Computed values

crystal & space group & system & theory & remark & result & observed \\
\hline
BaCoSO & P2$_1$/m & - & HSE06 & - & calculated widest band gap in the vicinity of the Fermi level 3.176 eV; calculated HOMO-LUMO gap 3.176 eV; highest spin moment of any atom 2.471 Bohr magnetons & BaCoSO (Cmcm): band gap 1.3 eV (single crystal, 295 K, optical conductivity from reflectance), ordered moment 2.75 μB (for Co, at 3.5 K, by neutron diffraction, on a powder) \\
wolframite-type magnesium molybdate & P2/c & $\mathrm{Cr_{Mo}}$, 1/4 substitution & RS-DDH & - & calculated widest band gap in the vicinity of the Fermi level 3.646 eV; calculated HOMO-LUMO gap 3.646 eV & MgMoO4 (C2/m): optical gap 4.97 eV (the energy at which the edge's Urbach tails converge, from 100 to 500 K, by optical absorption, on a single crystal) \\
ordered WSe$_{1.5}$Te$_{0.5}$ & P2/m & $\mathrm{As_{Te}}$, 1/4 substitution & HSE06+D3(BJ) & doubtful & calculated widest band gap in the vicinity of the Fermi level 0.955 eV; total magnetic moment per cell 0.254 Bohr magnetons; highest spin moment of any atom 0.051 Bohr magnetons & - \\
K$_2$TlInO$_4$ & P2/m & - & DD-r2SCANH & - & calculated widest band gap in the vicinity of the Fermi level 3.502 eV; calculated HOMO-LUMO gap 3.502 eV & - \\
Cd2GeSe4 & I-4 & S substituting for Se, 1 in 20 & r2SCAN & - & calculated widest band gap in the vicinity of the Fermi level 1.461 eV; calculated HOMO-LUMO gap 1.461 eV & - \\
MgCN$_2$ (magnesium carbodiimide) & R$\bar{3}$m & $\mathrm{Na_{Mg}}$, 1/16 substitution & HSE06 & doubtful: the moment doesn't fit the electron count, so bands are partly filled on this k-mesh & calculated widest band gap in the vicinity of the Fermi level 4.953 eV; calculated HOMO-LUMO gap 0.000 eV; total magnetic moment per cell 0.518 Bohr magnetons; highest spin moment of any atom 0.021 Bohr magnetons & - \\
LiNbO3-type zinc metastannate & - & substitutional rhenium impurity at the tin site, 1 in 8 & HSE06 & - & calculated widest band gap in the vicinity of the Fermi level 1.782 eV; calculated HOMO-LUMO gap 1.358 eV; total magnetic moment per cell 3 Bohr magnetons; highest spin moment of any atom 1.807 Bohr magnetons & undoped ZnSnO3 (R3c): band gap 3.4 eV \\
Ga$_2$Se$_2$Te & I4$_1$md & $\mathrm{Ni_{Ga}}$, 1/16 substitution & HSE06 & doubtful & calculated widest band gap in the vicinity of the Fermi level 1.352 eV & - \\
ZnTa2N4 & Fd-3m & neutral Zn vacancy, 28-atom cell & HSE06 & - & calculated widest band gap in the vicinity of the Fermi level 1.007 eV; calculated HOMO-LUMO gap 0.000 eV & - \\
Ag3SbSe3 & R-3 & P substituting for Sb, 1 in 4 & r2SCAN & - & calculated widest band gap in the vicinity of the Fermi level 0.730 eV; calculated HOMO-LUMO gap 0.730 eV & - \\
ordered CdS$_{0.5}$Te$_{0.5}$ & Pmn2$_1$ & - & HSE06 & - & calculated widest band gap in the vicinity of the Fermi level 1.210 eV; calculated HOMO-LUMO gap 1.210 eV & - \\
RbYS2 & R-3m & K substituting for Rb, 1 out of 7 & HSE06@PBE & - & calculated widest band gap in the vicinity of the Fermi level 3.387 eV; calculated HOMO-LUMO gap 3.387 eV & RbYS2 (R-3m): optical gap 4.04 eV (at room temperature, from photoluminescence excitation spectra, on an Eu-doped single crystal) \\